Compound	Symmetry	Case	Method	Remark	Result	lab value
InS	Pnnm	+1.6% biaxial strain in the (001) plane	r²SCAN	-	distance from sulfur to the furthest atom in its first coordination sphere 2.556 Å; lattice strain perpendicular to the (001) planes -0.476 %	-
calcium copper phosphide (CaCu4P2)	R-3m	-	GGA-PBEsol	-	compression modulus 105 GPa	-
Hf5Ni	P4/mmm	on the lattice of Hf5Pd	GGA-PBEsol	-	frequency of the lowest Γ-point optical mode (negative values denote imaginary frequencies) 47.02 cm-1	-
titanium niobium silicide (TiNb2Si6)	C222	-	DFT-LDA	-	average DOS within approximately ±0.2 eV of the Fermi level 0.259 states/eV per atom	-
intermetallic Fe2Pd4CuPt	Cmmm	-	r²SCAN	-	average distance from Pt to its 12 nearest neighbors 2.719 Å	-
intermetallic Co3Pt	Pm-3m	-	r²SCAN	-	volume per atom 12.2 Å3/atom	-
LiNbO3-type LiTaO3	-	(0001) biaxial strain, ε = +4.5%	GGA-PBEsol	-	elastic strain energy 26.61 meV/atom; average in-plane stress (σxx + σyy)/2 (tensile > 0) 8.610 GPa	-
beryllium cadmium zinc sulfide (BeCdZn2S4)	I-42m	-	PET-OMat-S (machine-learned potential)	-	second-order elastic constant C44 45.12 GPa; Poisson's ratio (Voigt–Reuss–Hill average) 0.291; speed of sound (longitudinal, polycrystalline) 5.358 km/s; transverse acoustic velocity vT in polycrystalline form 2.907 km/s; θD^el 356.9 K	-
CdMg4SSe4	I-4m2	-	PET-OMAD-S (machine-learned potential)	-	compression modulus 48 GPa	-
magnesium cadmium zinc telluride (MgCdZn3Te5)	R3m	-	GGA-PBEsol	doubtful	ε∞ (isotropic average) 8.284; mean phonon thermal conductivity κph at a temperature of 300 K 4.854 W/mK; phonon thermal conductivity κph in the plane normal to c at 300 K 5.670 W/mK; κL,c(300 K) 3.221 W/mK; κl,avg (300 K, no isotope scattering) 4.975 W/mK; isotropically averaged refractive index n(λ → ∞) 2.878	-
intermetallic WMnNiAl	F-43m	+1.5% shear deformation between [001] and [110]	HSE	-	average DOS within approximately ±0.2 eV of the Fermi level 0.628 states/eV per atom; mean carrier speed at the Fermi energy 4.181 10⁵ m/s; elastic strain energy 1.269 meV/atom; shearing stress 2.143 GPa	-
intermetallic Ti4Ga3Hg	I4/mmm	lattice parameters set to Ti4Cu3Hg values	r²SCAN	-	average DOS within approximately ±0.2 eV of the Fermi level 0.630 states/eV per atom	-
intermetallic Pd2AuIn	P4/mmm	-	r²SCAN	-	θD^el 272.2 K	-
Rb2NbCl3F	Immm	-	HSE	-	average DOS within approximately ±0.2 eV of the Fermi level 0.237 states/eV per atom	-
BiGaO2S	P4mm	-	vdW-DF2	-	E_f -1.35 eV/atom	-
TiSiC2	P3m1	at a pressure of 12 GPa	PBEsol+DMFT	-	maximum PM-phase persistent d-shell moment 0.050 Bohr magnetons; maximum instantaneous local moment of a d shell 1.469 Bohr magnetons	-
hafnium scandium nitride (Hf2ScN)	P63/mmc	-	GGA-PBEsol	without LO-TO splitting	top zone-centre optical mode 496 cm-1	-
intermetallic BaIr2Cu	Cm	-	GGA-PBEsol	-	average DOS within approximately ±0.4 eV of the Fermi level 0.835 states/eV per atom	-
Ga2AlN2P	P3m1	-	r²SCAN	-	volume per atom 13.7 Å3/atom	-
iron phosphide (FeP)	Cmcm	-	r²SCAN+SOC	-	volume per atom 10.9 Å3/atom	FeP (Pna21): volume = 11.65 Å³/atom (diffraction)
intermetallic RhCuGa2	I-4m2	lattice parameters set to CoCuGa2 values	SCAN	-	average DOS within approximately ±0.2 eV of the Fermi level 0.216 states/eV per atom; mean carrier speed at the Fermi energy 8.590 10⁵ m/s	-
indium gallium aluminum antimonide (InGa2Al2Sb5)	Cm	-	r²SCAN0	-	calculated band gap 1.86 eV	-
La2Ag3Cu	Cm	-	r²SCAN	-	e-ph coupling constant 0.619; electron mean free path λ (300 K) 3.614 nm	-
BaSrTa2N2S4	I4mm	-	SevenNet-0 (machine-learned potential)	-	volume per atom 20.6 Å3/atom	-